Simulation summary

anatase hafnium(IV) oxide (+2% uniaxial deformation along [001]) was studied in r²SCAN, where its mean atomic volume equals 13.9 Å3/atom. Experiment gives unstrained HfO2 (P21/c) a volume of 11.53 Å³/atom (diffraction).